* rhombohedral Li$_{3}$SbS$_{3}$ (No. 161): DFT (PBEsol) atomic volume 19 A^3/atom
* rhombohedral InAlO$_{3}$ (No. 155): DFT (r2SCAN) atomic volume 11 A^3/atom
* Pb2ZrSnO6 (I4mm), +1% biaxial strain in the (001) plane: MACE-MPA-0 (machine-learned potential) atomic volume 15 A^3/atom
* Zn6S5Te (P3m1): DFT (PBE) atomic volume 22 A^3/atom
* alpha-Sn, uniaxially strained by +0.8% along [001]: PBE+D3(BJ) atomic volume 36 A^3/atom [expt.: unstrained Sn (Fd-3m): volume 34.19 Å³/atom (diffraction)]
* dhcp Al (P63/mmc): DFT (LDA) atomic volume 16 A^3/atom [expt.: Al (Fm-3m): volume 16.60 Å³/atom (diffraction)]
* tetragonal SrPbTi$_{2}$O$_{6}$ (No. 99): DFT (PBEsol) atomic volume 12 A^3/atom
* rhombohedral Al$_{4}$C$_{2}$Sn (No. 160), pressurized to 8 GPa: PBE+D3(BJ) atomic volume 14 A^3/atom
* Bi2Ti2V2O11 (P1): PBE+U atomic volume 13 A^3/atom
* monoclinic MgZnV$_{2}$F$_{10}$ (No. 5): DFT (PBEsol) atomic volume 12 A^3/atom
* hexagonal TaVN$_{2}$ (No. 187): DFT (PBE) atomic volume 10 A^3/atom
* hexagonal NiSi (No. 194): GFN1-xTB (tight binding) atomic volume 16 A^3/atom [expt.: NiSi (Pnma): volume 12.10 Å³/atom (diffraction)]
* orthorhombic LaCoAl$_{2}$ (No. 65), +2% (001) biaxial strain: DFT (PBE) atomic volume 20 A^3/atom
* bcc Sr: DFT (PBEsol) atomic volume 51 A^3/atom [expt.: Sr (Fm-3m): volume 56.32 Å³/atom (diffraction)]
* monoclinic Y$_{2}$In$_{3}$AlN$_{6}$ (No. 8): DFT (PBEsol) atomic volume 13 A^3/atom
* monoclinic LiV$_{2}$O$_{4}$ (No. 11), uniaxially strained by -3% along [001]: SevenNet-l3i5 (machine-learned potential) atomic volume 12 A^3/atom [expt.: unstrained LiV2O4 (Fd-3m): volume 10.00 Å³/atom (295 K, diffraction)]